First-principles data

- ordered VW$_{0.5}$Mo$_{0.5}$Te$_{4}$ (Pmm2), (010)-plane biaxial strain: +1.5%, cell clamped out of plane: GGA-PBEsol (remark: doubtful) density of states within about 0.4 eV of the Fermi level 0.536 states/eV per atom
- GeN$_{4}$Si$_{2}$ (Pm), -0.8% [001] uniaxial strain: GGA-PBEsol hole mass (harmonic mean over directions) 1.114 m_e, energy relative to the unstrained cell 0.607 meV/atom, uniaxial stress, positive in tension -2.073 GPa
- Co$_{3}$MnNb$_{2}$ (P6$_{3}$/mmc): PET-OMat-S (machine-learned potential) bulk modulus 196 GPa
- ordered Al$_{0.5}$InGa$_{0.5}$O$_{3}$ (R3), under biaxial strain of -1.5% in the (0001) plane: GGA-PBE lattice constant a 5.208 Å, lattice constant c 14.10 Å, density 6.351 g/cm³, mean distance to the nearest neighbour 1.981 Å, shortest distance from In to its first shell of neighbours 2.086 Å, longest distance from In to its first shell of neighbours 2.293 Å
- ordered RbCl$_{0.5}$I$_{0.5}$ (R$\bar{3}$m): HSE06@PBE calculated band gap 4.95 eV
- FeLa$_{2}$O$_{6}$Sn (Fm$\bar{3}$m), under 10 GPa pressure: r²SCAN net moment 0.41 μB per atom
- MnCo4Ni3 (P-4m2): PET-OMat-S (machine-learned potential) bulk modulus 169 GPa
- S$_{2}$Se$_{2}$VW (P$\bar{6}$m2), using the TaWS$_{2}$Se$_{2}$ cell parameters: r²SCAN density of states within about 0.2 eV of the Fermi level 0.198 states/eV per atom, spin polarisation near the Fermi level 18.49 %, largest spin moment on one atom 1.148 μB
- AlB2-type NbB2 (P6/mmm), +2.4% biaxial strain in the (0001) plane: optB88-vdW density of states within about 0.2 eV of the Fermi level 0.348 states/eV per atom, mean Fermi velocity 7.869 10⁵ m/s, energy relative to the unstrained cell 16.82 meV/atom, mean in-plane stress, positive in tension 11.74 GPa
- LiCa2LaTi4O12 (I4/mmm): SevenNet-l3i5 (machine-learned potential) volume 11.8 Å³ per atom
- CrF2 (P21/c): r²SCAN+rVV10 net moment 1.33 μB per atom
- ordered Ge$_{0.25}$Si$_{0.75}$O$_{2}$ (Cmmm), under biaxial strain of -0.8% in the (001) plane: GGA-PBEsol longest distance from Si to its first shell of neighbours 1.827 Å, strain normal to the (001) plane 0.453 %
- Al2Au (I4/mcm), +2.25% biaxial strain in the (110) plane: GGA-PBEsol volume 17.4 Å³ per atom [measured: unstrained Al2Au (Fm-3m): volume = 18.00 Å³/atom (diffraction)]
- ordered Sn$_{1.5}$Ge$_{1.5}$N$_{4}$ (P$\bar{6}$): GGA-PBE (remark: doubtful) hole mass (harmonic mean over directions) 1.903 m_e
- ordered Si$_{0.5}$Sn$_{0.5}$ (P6$_{3}$mc): GW (G0W0@PBE) calculated smallest direct gap 0.591 eV
- wolframite nickel tungstate: LDA+U (remark: not the ground state) largest spin moment on one atom 1.775 μB [measured: ordered moment = 2.25 μB (for Ni, by neutron diffraction, on a single crystal)]